DFT results

## monoclinic Cd₂Sn₂SbP₃ (space group C2)
GW (G₀W₀@r²SCAN) results
computed smallest direct gap: 0.75 eV
Z_VBM: 0.74
renormalisation factor Z at the conduction-band minimum: 0.75
computed E_gap with SO coupling: 0.70 eV
computed smallest direct gap including spin–orbit coupling (SOC): 0.70 eV

## KSb2O4(PO4) (space group C2/c)
HSE results
computed smallest direct gap: 4.49 eV
computed E_gap with SO coupling: 4.42 eV
computed smallest direct gap including spin–orbit coupling (SOC): 4.49 eV

## tetragonal Sr₂NbVO₆ (space group I4/m)
GW (G₀W₀@HSE06) results
computed smallest direct gap: 2.01 eV
computed E_gap with SO coupling: 1.92 eV
Z_VBM: 0.73
renormalisation factor Z at the conduction-band minimum: 0.78

## orthorhombic Li₃Sr₂NbN₄ (space group Pnnm)
HSE results
computed smallest direct gap: 3.14 eV
computed E_gap with SO coupling: 3.14 eV

## triclinic C₁₂H₁₆N₂O₅S (space group P1̄)
r²SCAN+rVV10 results
computed smallest direct gap: 3.59 eV

## Sr2SnO(PO4)2 (space group C2/c)
r²SCAN results
computed smallest direct gap: 4.44 eV
computed E_gap with SO coupling: 4.43 eV

## triclinic CuGa₆Sb₇Te₈Cl₂₄ (space group P1̄)
HSE results
computed smallest direct gap: 1.98 eV
computed E_gap with SO coupling: 1.64 eV
computed smallest direct gap including spin–orbit coupling (SOC): 1.64 eV

## AgSnVO5 (space group C2/c)
r²SCAN results
computed smallest direct gap: 1.73 eV
computed E_gap with SO coupling: 1.58 eV

## triclinic C₁₃H₁₂Cl₂N₄OS (space group P1̄)
HSE results
computed smallest direct gap: 3.91 eV
computed E_gap with SO coupling: 3.88 eV

## orthorhombic Ho₂SiO₄S (space group Pbcm)
HSE results
remark: 4f levels left out
computed smallest direct gap: 3.79 eV

## Rb3Ce3ThSe8 (space group R-3m)
r²SCAN+rVV10 results
computed smallest direct gap: 0.97 eV
computed E_gap with SO coupling: 0.90 eV

## monoclinic InZrCl₅ (space group C2/c)
r²SCAN+rVV10 results
computed smallest direct gap: 2.34 eV

## hexagonal TlPuO₂(CO₃) (space group P6₃/mmc)
HSE results
computed smallest direct gap: 4.51 eV

## Na2Tl3OsO6 (space group C2/m)
HSE results
computed smallest direct gap: 0.16 eV

## FrCeCuS3 (space group Cmcm)
HSE results
computed smallest direct gap: 1.91 eV
computed E_gap with SO coupling: 1.67 eV
computed smallest direct gap including spin–orbit coupling (SOC): 1.77 eV

## orthorhombic CsYHgSe₃ (space group Cmcm)
HSE results
computed smallest direct gap: 2.36 eV
computed E_gap with SO coupling: 2.26 eV
computed smallest direct gap including spin–orbit coupling (SOC): 2.26 eV
observed: band gap = 2.54 eV (single crystal, (001) face, single-crystal optical absorption)

## Cs4MnBr6 (space group R-3c)
r²SCAN+U+rVV10 results
computed smallest direct gap: 4.16 eV

## rhombohedral CaSc₂TiO₆ (space group R3)
HSE results
computed smallest direct gap: 5.24 eV
computed E_gap with SO coupling: 5.20 eV

## Ba2AgGaSe5 (space group Cmc21)
r²SCAN+rVV10 results
computed smallest direct gap: 0.36 eV

## monoclinic Li₃Pm₂TbSe₆ (space group C2/m)
HSE results
remark: 4f levels left out
computed smallest direct gap: 2.76 eV

## tetragonal K₂SeBr₂F₄ (space group I4/mmm)
HSE results
computed smallest direct gap: 2.64 eV
computed E_gap with SO coupling: 2.59 eV

## orthorhombic BiGaO₃ (space group Pcca)
HSE results
computed smallest direct gap: 3.17 eV
computed E_gap with SO coupling: 2.91 eV
computed smallest direct gap including spin–orbit coupling (SOC): 2.97 eV

## orthorhombic FeScO₂Br₂ (space group Pmm2)
HSE results
computed smallest direct gap: 2.80 eV

## C8H24As6BiN2RbS12 (space group R-3)
r²SCAN+rVV10 results
computed smallest direct gap: 2.53 eV
computed E_gap with SO coupling: 2.06 eV